With DFT (PBEsol), we obtain for ClLiO4 [No. 63] a formation energy of -0.68 eV per atom. In the lab, ClLiO4 (Pnma) shows a formation enthalpy of -380.7 kJ/mol (298 K).
Calculations on Cl2Cu2Mg3O4 [No. 139] with r2SCAN+D3(BJ) yield a near-Fermi-level density of states (DOS, window half-width ≈ 0.4 eV) of 0.138 states/eV per atom.
With DFT (PBE), we obtain for Hf3N5Zr2 [No. 12] (+3% biaxial strain in the (001) plane) a calculated energy gap of 0.00 eV.
With DFT (PBEsol), we obtain for ClNNa2 [No. 187] a formation energy of -0.87 eV per atom.
Calculations on Fe3Mn2Ni7 [No. 69] (+0.5% biaxial strain in the (001) plane) with DFT-LDA yield a near-Fermi-level density of states (DOS, window half-width ≈ 0.4 eV) of 1.252 states/eV per atom, a degree of spin polarisation around EF of -0.92 % and a maximum spin magnetic moment on a single atom of 2.512 μB.
Calculations on S4Se2Sn2Ta [No. 164] with PBE+D3(BJ) yield a lattice parameter a of 3.608 Å, a c-axis length of 17.68 Å, a D_calc of 5.872 g/cm3 and an average nearest-neighbor distance of 2.574 Å.
Calculations on Si4TaTi3 [No. 47] with DFT (PBE) yield a formation energy of -0.45 eV per atom.
With HSE06@PBE, we obtain for Al3AsSb2 [Imm2] (+1.6% biaxial strain in the (001) plane) a calculated energy gap of 1.55 eV.
Calculations on O4TaTi [No. 113] (-0.75% biaxial strain in the (001) plane) with HSE06 hybrid DFT yield a calculated energy gap of 1.75 eV.
Calculations on SnGeSi6 [R3m] (+2.4% biaxial strain in the (0001) plane) with SevenNet-0 (machine-learned potential) yield a V/N of 22.9 Å³ per atom.
With DFT (PBEsol), we obtain for SiTa2V3 [No. 194] a V/N of 14.4 Å³ per atom.
With r2SCAN meta-GGA, we obtain for AlC2Zr3 MAX phase a D_calc of 5.616 g/cm3, an average nearest-neighbor distance of 2.417 Å, a lattice parameter a of 3.336 Å, a c-axis length of 19.92 Å and an average Zr-site bond length (first coordination sphere) of 2.326 Å. When AlC2Zr3 (P63/mmc) is measured, the density is 5.77 g/cm³ (theoretical density from lattice parameters) and a = 3.333, c = 19.951 Å (XRD).
Calculations on La2ZnTi3O10 [I-4m2] (+1% biaxial strain in the (001) plane, other dimensions held) with DFT (PBE) yield an average nearest-neighbor distance of 2.001 Å, a distance from lanthanum to the closest atom in its first coordination shell of 2.515 Å and a distance from La to its farthest first-shell neighbor of 2.938 Å.
With r2SCAN meta-GGA, we obtain for cubic SrTiO3 [Pm-3m] a polycrystalline Poisson's ratio ν (Hill average) of 0.234, a vL (polycrystal) of 8.307 km s⁻¹, an isotropic aggregate VS of 4.893 km s⁻¹ and a θD from the mean sound velocity of 706.6 K. In the lab, it shows a Poisson's ratio of 0.226 (perovskite, cubic, 298 K, Hill average of single-crystal constants, ultrasonic pulse), a longitudinal speed of sound of 8.029 km/s (perovskite, 298 K, Hill average of single-crystal elastic constants, ultrasonic pulse), a transverse speed of sound of 4.78 km/s (perovskite structure, polycrystal) and a Debye temperature of 433 K (oxygen-deficient, n-type).
Calculations on C3Si [No. 115] (+4.5% biaxial strain in the (001) plane, other dimensions held) with DFT (PBEsol) yield an E(ε) − E(0) of 60.71 meV atom⁻¹ and a mean biaxial stress (tension positive) of 25.31 GPa.
Calculations on S3SeTi2 [No. 156] with LAK (remark: doubtful) yield a near-Fermi-level density of states (DOS, window half-width ≈ 0.2 eV) of 0.141 states/eV per atom.
With EAM (force field), we obtain for CoCuPt [No. 107] (remark: without LO-TO splitting) a maximum zone-center phonon frequency (no LO-TO splitting) of 260 cm-1.
With DFT-LDA, we obtain for O3TlY [No. 155] (remark: without LO-TO splitting) a maximum zone-center phonon frequency (no LO-TO splitting) of 561 cm-1.
With SCAN, we obtain for LaMnSi2 [No. 63] (-3% biaxial strain in the (100) plane, other dimensions held) a calculated energy gap of 0.00 eV.
With PET-OMAD-S (machine-learned potential), we obtain for C3Nb2Ta [No. 71] (-1% biaxial strain in the (001) plane) a lowest zone-centre optic mode frequency (negative when imaginary) of 99.68 cm-1.
With PET-OMat-S+D3(BJ) (machine-learned potential), we obtain for As2BIn4Sb3 [No. 8] a θD from the mean sound velocity of 227.9 K.
With DFT (PBE), we obtain for alpha-Ga2O3 [R-3c] a lattice parameter a of 5.055 Å, a c-axis length of 13.62 Å, a D_calc of 6.197 g/cm3, an average nearest-neighbor distance of 1.951 Å, a distance from gallium to the closest atom in its first coordination shell of 1.951 Å and a distance from Ga to its farthest first-shell neighbor of 2.104 Å. Experiment gives Ga2O3 (R-3c) a = 4.979, c = 13.429 Å (α (corundum type), 297 K, X-ray diffraction) and a density of 6.4 g/cm³ (α).
With DFT (PBEsol), we obtain for O6RuSr2Ti [No. 87] (+1.5% uniaxial strain along [001]) a magnetic moment per atom of 0.20 Bohr magnetons per atom.
With DFT (PBE), we obtain for RuIr3Si8 [Cmmm] a near-Fermi-level density of states (DOS, window half-width ≈ 0.4 eV) of 0.430 states/eV per atom.
Calculations on Al2As3Ga [No. 156] (-0.8% uniaxial strain along [1-100]) with DFT (PBEsol) yield a harmonic average of the effective mass of holes over crystal directions of 0.173 m_e, an E(ε) − E(0) of 0.516 meV atom⁻¹ and a σ (uniaxial, tension positive) of -0.863 GPa.
Calculations on Co2NiS2Sn2 [No. 12] (+2% uniaxial strain along [001], other dimensions held) with MACE-MPA-0 (machine-learned potential) yield an E(ε) − E(0) of 3.083 meV atom⁻¹ and a σ (uniaxial, tension positive) of 3.022 GPa.
With r2SCAN meta-GGA, we obtain for GeO4Ti [No. 65] a V/N of 9.9 Å³ per atom.
With DFT (PBEsol), we obtain for SiO2 [Fd-3m] (+0.5% biaxial strain in the (111) plane) a lattice parameter a of 7.446 Å, a D_calc of 1.934 g/cm3, an average nearest-neighbor distance of 1.611 Å, a distance from silicon to the closest atom in its first coordination shell of 1.609 Å, a distance from Si to its farthest first-shell neighbor of 1.613 Å and a strain perpendicular to the (111) plane of -0.368 %. In the lab, unstrained SiO2 (high cristobalite (cubic), Fd-3m) shows a = 7.13 Å (high-temperature form, called alpha in source). In the lab, unstrained SiO2 (β-cristobalite, Fd-3m) shows a density of 2.2 g/cm³ (high-temperature form).
With DFT (PBE), we obtain for BMgZn3 [No. 191] (at 6 GPa) a lattice parameter a of 5.244 Å, a c-axis length of 5.740 Å, a D_calc of 5.619 g/cm3, an average nearest-neighbor distance of 2.327 Å and an average Mg-site bond length (first coordination sphere) of 2.984 Å.
With PBE+D3, we obtain for AuSSbSe [No. 160] a V/N of 28.4 Å³ per atom.
With rigid-ion Morse (force field), we obtain for BaO3Ti [No. 38] (-1.2% biaxial strain in the (100) plane) (remark: doubtful) a V/N of 12.7 Å³ per atom. In the lab, unstrained BaO3Ti (Amm2) shows a volume of 12.87 Å³/atom (diffraction).
Calculations on Cd4HgS5 [No. 160] with DFT (PBEsol) yield a conduction-band effective mass of 0.07 m_e.